Calculated properties

hexagonal TmNi4B (No. 191) by PBE → volume 12 Å³/atom; vs experimental value: volume = 12.28 Å³/atom (diffraction)
Fe2BiCl, sheet by PBEsol → net magnetic moment 1.3 μB/atom
AlB3N4 (P-43m) by PBE → volume 7 Å³/atom
hexagonal HfNb5N6 (No. 187) by PET-MAD-S 1.6 (machine-learned potential) → formation energy -1.4 eV/atom
monoclinic Pt3NiGeSi3 (No. 6) by revTPSS → density of states within about 0.2 eV of the Fermi level 0.271 states/eV per atom
Zn2PbSn (Pm), +1% biaxial strain in the (001) plane by optB86b-vdW → volume 23 Å³/atom
orthorhombic CuInSe2 (No. 31), biaxial ε∥ = +1%, (010) plane by SevenNet-l3i5 (machine-learned potential) → volume 26 Å³/atom; vs experimental value: unstrained CuInSe2 (I-42d): volume = 24.24 Å³/atom (diffraction)
trigonal WSn4S10 (No. 164) by LDA (remark: doubtful: it includes the strain energy of another functional's geometry) → formation energy -0.5 eV/atom
HfSSe, free-standing 2D crystal, uniaxial strain εxx = -0.8%, x ∥ shortest lattice vector by PBE → ionization energy 5.6 eV
tetragonal Ba3TaTi2O9 (No. 123), -3% [100] uniaxial strain by SevenNet-l3i5 (machine-learned potential) → volume 13 Å³/atom
trigonal Rb2PdC2 (No. 164), constrained to the K2PdC2 lattice by r²SCAN → mean electron effective mass 0.46 m_e
trigonal InGa3Al2N6 (No. 156) by HSE06+D3(BJ) → computed smallest direct gap 2.017 eV
trigonal GeBi3SbSe7 (No. 156) by LDA (remark: doubtful: the gap is so narrow that the bands may be inverted) → hole mass (harmonic mean over directions) 0.180 m_e
trigonal VSnPtSe6 (No. 156) by r2SCAN+rVV10 → density of states within about 0.2 eV of the Fermi level 0.336 states/eV per atom, spin polarisation near the Fermi level 72.77 %, largest spin moment on one atom 1.673 μB
orthorhombic RuPdZn2 (No. 25), +1% equibiaxial strain in (010), other strain components zero by PBE → density of states within about 0.2 eV of the Fermi level 0.731 states/eV per atom, mean Fermi velocity 3.555 10⁵ m/s
Pb3Ti2SnO9 (P4mm) by PBEsol → volume 13 Å³/atom
ordered WSe1.5S0.5, free-standing 2D crystal by PET-OMAD-S (machine-learned potential) (remark: without LO-TO splitting) → highest zone-center phonon frequency 392 cm-1
Cd2FeClBr5 (P3m1), -2.25% biaxial strain in the (0001) plane by HSE06 → net magnetic moment 0.4 μB/atom
orthorhombic Fe2Au3Ni3 (No. 47), constrained to the Fe2Pt3Ni3 lattice by LDA → density of states within about 0.2 eV of the Fermi level 1.247 states/eV per atom, spin polarisation near the Fermi level -76.18 %, largest spin moment on one atom 2.749 μB
Zr2I3Br3 (Pm) by HSE06 → computed band gap 0.4 eV
cubic CoNi2 (No. 225) by PBEsol → net magnetic moment 1.1 μB/atom
Ti2N2O (Cmc21), on the lattice of Ge2N2O by PBE → hole mass (harmonic mean over directions) 2.596 m_e
CaHfNP (R3m) by PET-OMAD-S (machine-learned potential) → volume 16 Å³/atom
orthorhombic BiSb3SeTe5 (No. 44), biaxial ε∥ = +1.5%, (001) plane by LAK → density of states within about 0.2 eV of the Fermi level 0.529 states/eV per atom
tetragonal YPd2Si2 (No. 139), constrained to the YNi2Si2 lattice by PBEsol → density of states within about 0.2 eV of the Fermi level 0.445 states/eV per atom, shear modulus (Hill average) 80.33 GPa, Young's modulus (Hill average) 218.1 GPa, elastic constant C11 334.5 GPa, elastic constant C12 164.1 GPa, elastic constant C13 241.4 GPa
CsCl-type CsBr (No. 221), +2.4% equibiaxial strain in (110), other strain components zero by PBEsol → lowest optical phonon at the zone centre (negative if imaginary) 54.16 cm⁻¹, mean electronic relative permittivity 3.082; vs experimental value: unstrained CsBr (Pm-3m): electronic permittivity = 2.78 (square of refractive index)
rhombohedral ordered Cd0.5Mg0.5S (No. 160) by PBEsol → computed smallest direct gap 1.711 eV
tetragonal CoNi2Si6 (No. 139) by GFN1-xTB (tight binding) → volume 14 Å³/atom
tetragonal WSe3 (No. 113) by rev-vdW-DF2 (remark: doubtful) → volume 36 Å³/atom
hexagonal Cd3BiNAs2 (No. 187) by LDA → formation energy 0.3 eV/atom
orthorhombic ordered Sc0.5In0.5N (No. 31), +2.4% [001] uniaxial strain by r²SCAN → static dielectric constant 12
MoSn2 (I4/mmm) by PBEsol → bulk modulus 138 GPa